Computed values

Task: estimate the SevenNet-0 (machine-learned potential) result for Ca2RuRhO6 (C2/m, no. 12).
Answer: bulk modulus 141 GPa

Q: What does r²SCAN give for FrRbK2Br4 (P2/m, no. 10)?
A: The bulk modulus is 14 GPa.

Q: What does PET-OMat-S (machine-learned potential) give for Pt2NiIn4 (R-3m)?
A: The bulk modulus is 89 GPa.

Q: What does PBEsol give for Ga2Al2S2TeSe3 (P1, no. 1)?
A: The bulk modulus is 31 GPa.

Q: What does HSE12 give for rock salt magnesium selenide?
A: The bulk modulus is 67 GPa.
In the lab, it shows a bulk modulus of 62.8 GPa (powder, energy-dispersive X-ray diffraction under pressure).

Task: estimate the PET-OMat-S+D3(BJ) (machine-learned potential) result for Li4Si2TeSe4S (Cm, no. 8).
Answer: bulk modulus 34 GPa

Q: What does PBEsol give for La3ScZn4 (P4/mmm, no. 123)?
A: The bulk modulus is 57 GPa.

Q: What does r²SCAN give for K2MgSnTe4 (I-42m, no. 121)?
A: The bulk modulus is 19 GPa.

Task: estimate the SevenNet-0 (machine-learned potential) result for CaRu2SO5 (Cm, no. 8).
Answer: bulk modulus 80 GPa

Task: estimate the PBEsol result for YNiIn2 (Cmcm, no. 63).
Answer: bulk modulus 92 GPa

Q: What does PBEsol give for Zr5Ru (P4/mmm, no. 123)?
A: The bulk modulus is 117 GPa.

Task: estimate the PBEsol result for Ta5Mo2 (R-3m, no. 166).
Answer: bulk modulus 227 GPa